Simulation summary

* Mg4Mn4Si3Ge in I4mm, +1.5% uniaxial strain along [110]: HISS (remark: not the ground state; doubtful) energy relative to the unstrained structure 1.316 meV atom⁻¹, axial stress under uniaxial loading (tensile positive) 1.625 GPa
* HfSnGe2O8 in Imm2: r2SCAN meta-GGA cell volume per atom 10.9 Å³ per atom
* Ta4WV in P4/mmm: r2SCAN+rVV10 calculated VBM–CBM gap 0.00 eV
* BaHSI in P63mc: r2SCAN+D3(BJ)-ATM cell volume per atom 33.4 Å³ per atom
* TiPtSi in F-43m, +1% biaxial strain parallel to (110): HSE06 hybrid DFT calculated VBM–CBM gap 1.52 eV
* CdIn2GeSbAs3 in Cm, ε_[010] = -0.75%, uniaxial: SevenNet-l3i5 (machine-learned potential) cell volume per atom 29.5 Å³ per atom
* TiAg3 in P63/mmc: SevenNet-l3i5 (machine-learned potential) GH 25.44 GPa, modulus of elasticity (Hill average) 70.58 GPa, C11 133.3 GPa, C12 94.52 GPa, C13 77.82 GPa, C33 172.7 GPa
* Ca3Tl3SeS2Cl3 in Cm, ε_[100] = -2%, uniaxial: rVV10 energy relative to the unstrained structure 1.463 meV atom⁻¹, axial stress under uniaxial loading (tensile positive) -0.818 GPa
* NiCu2Sn in P4/mmm: DFT-LDA E_form -0.07 eV/atom [experiment: NiCu2Sn (alloy, Fm-3m): formation enthalpy -56.39 kJ/mol (298 K, tin solution drop calorimetry)]
* RhIn2 in I4/mcm: N12 E_form -0.38 eV/atom
* ordered PbSe0.25Te0.75 in Cmmm: GGA-PBEsol (remark: without LO-TO splitting) highest-frequency Γ mode without LO–TO splitting 114 cm-1
* Ga4AsBi3 in P-43m: GGA-PBEsol compression modulus 46 GPa
* NbNi2Cu in I4/mmm: MACE-MPA-0 (machine-learned potential) compression modulus 209 GPa
* Ru4CoAl5 in P4/mmm: r2SCAN-L cell volume per atom 13.0 Å³ per atom
* ordered Zr0.5Ti0.5Te2 in P2/m, +2.4% biaxial strain parallel to (100): r2SCAN+D3(BJ) cell volume per atom 29.8 Å³ per atom
* hexagonal Mn3Ge, ε_[0001] = -1.5%, uniaxial: OFR2 density of states N(E) averaged over approximately EF ± 0.2 eV 0.627 states/eV per atom, spin polarization near the Fermi level -21.86 %, maximum local spin moment 3.166 μB [experiment: unstrained Mn3Ge (hexagonal, breathing kagome, P63/mmc): ordered moment 2.2 μB (for Mn, 10 K, polarized neutron diffraction)]
* InScGaY2N5 in Cm: DFT-LDA (remark: doubtful: it includes the strain energy of another functional's geometry) E_form -1.39 eV/atom
* Sn2PtS4Se2 in P3m1: r2SCAN+D3(BJ) CBM effective mass 0.44 m_0
* stannite copper zinc silicon sulfide in I-42m: HSE06 hybrid DFT (remark: doubtful: the cell isn't fully relaxed) CBM effective mass 0.24 m_0
* ScGaAl2N4 in P4mm: GGA-PBEsol (remark: doubtful) CBM effective mass 0.21 m_0
* CuPt-ordered InSb0.5As0.5 in R3m: vdW-DF3-opt1 calculated VBM–CBM gap 0.00 eV [experiment: InSb0.5As0.5 (alloy, zinc blende, F-43m): band gap 0.11 eV (film, 5 K, magneto-infrared transmission)]
* zinc hexafluorostannate in R-3, +1.5% biaxial strain parallel to (0001): r2SCAN meta-GGA cell volume per atom 13.6 Å³ per atom [experiment: unstrained ZnSnF6 (R-3): volume 13.55 Å³/atom (diffraction)]
* Ba5Sb4O15 in P-3m1: PET-MAD-S 1.6+D3(BJ) (machine-learned potential) (remark: without LO-TO splitting) highest-frequency Γ mode without LO–TO splitting 760 cm-1
* In2GaAlP3As in Cm: PBE0 cell volume per atom 23.2 Å³ per atom
* RaCd2As2 in P-3m1: MGGAC hole effective mass (harmonic mean over directions) 0.203 m_0
* Y2CdCu in P4/mmm: GGA-PBEsol C13 56.28 GPa, C33 98.92 GPa, C44 43.36 GPa, direction-averaged Drude plasma frequency 3.483 eV, ωp (basal plane) 3.245 eV, unscreened plasma frequency along c 3.915 eV
* InAl3N3Sb in P3m1: r2SCAN meta-GGA lowest Γ-point phonon frequency excluding acoustic modes (imaginary reported as negative) 31.17 cm-1
* K2ZnO2 in Ibam: GGA-PBEsol calculated lowest direct band-gap energy E_dir 2.113 eV
* β-germanium nitride in P63/m: MN12-SX calculated lowest direct band-gap energy E_dir 3.241 eV
* NbHfTaC3 in Imm2: r2SCAN+SOC cell volume per atom 11.5 Å³ per atom
* B5N3P2 in Imm2: r2SCAN meta-GGA E_form -0.58 eV/atom
* TiAu2Cu in P4mm: HSE06 hybrid DFT net magnetization 0.30 μ_B/atom